First-principles data

## PbSnSTe (R3m), (11-20) surface, 6.5 Å film
HSE results
calculated band gap: 0.69 eV

## Ag2In (R3m, #160)
r²SCAN results
calculated band gap: 0.00 eV

## alumotantite (AlTaO4), (0 1 0)-oriented surface, d_slab = 5.6 Å
GGA-PBEsol results
calculated band gap: 4.47 eV

## α-Sn, (0 0 1)-oriented surface, d_slab = 6.6 Å, hydrogen termination
GGA-PBE results
calculated band gap: 0.98 eV
measured: bulk Sn (α, Fd-3m): band gap = 0.0 eV (300 K)

## rock-salt PbTe (Fm-3m), (001) surface, 9.7 Å film
GGA-PBEsol results
calculated band gap: 0.74 eV
measured: bulk PbTe (rock salt, Fm-3m): band gap = 0.31 eV (300 K)

## In2Te3 (R-3m, #166)
PBE+D3(BJ) results
calculated band gap: 0.00 eV
measured: In2Te3 (F-43m): band gap = 1.0 eV (298 K)

## NbWMo (Fmm2, #42)
r²SCAN results
calculated band gap: 0.00 eV

## TiVSi4 (F222, #22), (1 1 0)-oriented surface, d_slab = 4.0 Å
GGA-PBEsol results
calculated band gap: 0.00 eV

## PdCd3 (Pm-3m, #221), (1 1 1)-oriented surface, d_slab = 4.8 Å
GGA-PBEsol results
calculated band gap: 0.00 eV

## MoSTe (P63mc, #186), freestanding sheet, 1L
r²SCAN+rVV10 results
calculated band gap: 1.27 eV

## zinc-blende AlP (F-43m, #216)
HSE results
calculated band gap: 2.30 eV
measured: band gap = 2.52 eV (0 K, indirect)

## YInAsBr3 (Pmmm, #47)
WC results
calculated band gap: 0.00 eV

## In4GaSb5 (R3m, #160), (11-20)-oriented surface, d_slab = 4.6 Å
PBE+D3(BJ) results
calculated band gap: 1.03 eV
measured: bulk Ga0.2In0.8Sb (alloy, F-43m): band gap = 0.23 eV (polycrystal, 300 K, electrical and optical)

## ZnCdHg2S3Se (Pmm2, #25)
PBEsol0 results
calculated band gap: 1.41 eV

## FeB-type HfSi, (1 0 0)-oriented surface, d_slab = 17.2 Å
r²SCAN+rVV10 results
calculated band gap: 0.00 eV

## CdZnO2 (P3m1, #156), (11-20)-oriented surface, d_slab = 13.5 Å
PBEsol0 results
calculated band gap: 2.56 eV

## zinc-blende SnC (F-43m, #216), (1 1 0)-oriented surface, d_slab = 9.0 Å, hydrogen termination
optB88-vdW results
calculated band gap: 1.67 eV

## Nb2OSi (C2, #5)
GGA-PBEsol results
calculated band gap: 0.00 eV

## GeSi3 (P3m1, #156), (11-20)-oriented surface, d_slab = 3.9 Å, hydrogen termination
PBE0@PBE results
calculated band gap: 4.31 eV

## Cs2PbGeI6 (Pmc21, #26)
MS2 results
calculated band gap: 2.27 eV

## InBP2 (R3m, #160)
PBE+D3(BJ) results
calculated band gap: 0.00 eV

## BaCaZr2O6 (I-42m, #121)
LDA results
calculated band gap: 3.62 eV

## tetragonal BaO2 (I4/mmm), (110) surface, 13.3 Å film
HSE06@PBE results
remark: doubtful: the cell, or its vacuum, may be too small for this result
calculated band gap: 3.76 eV

## BiSbSe3 (R3m, #160), freestanding sheet, 1L
HSE results
calculated band gap: 1.22 eV

## M'-YTaO4 (P2/c)
GGA-PBE results
calculated band gap: 3.96 eV
measured: optical gap = 5.1 eV (at an unstated temperature, from absorption and luminescence, on a powder)

## CrNiTe2, (11-20) thin film, thickness: approx. 8 Å
GGA-PBEsol results
calculated band gap: 0.00 eV

## CoSi, (001) thin film, thickness ~9 Å, Pd replacing the outermost Co atoms
r²SCAN results
calculated band gap: 0.00 eV

## 1T-SnSSe, freestanding sheet, 4-layer slab
PBE0@PBE results
calculated band gap: 1.76 eV
measured: SnSSe (alloy, P-3m1): band gap = 1.59 eV (nanostructure, diffuse reflectance)

## Co3Pd (Imm2)
LDA results
calculated band gap: 0.00 eV

## SnSiO4 (P21/c)
GW (G0W0@PBEsol) results
calculated band gap: 4.10 eV

## PbS (P63mc, #186), (10-10)-oriented surface, d_slab = 3.6 Å
HSE results
calculated band gap: 1.43 eV
measured: bulk PbS (Fm-3m): band gap = 0.42 eV (300 K)

## Mg3Zn2O5 (Immm)
r²SCAN results
calculated band gap: 3.42 eV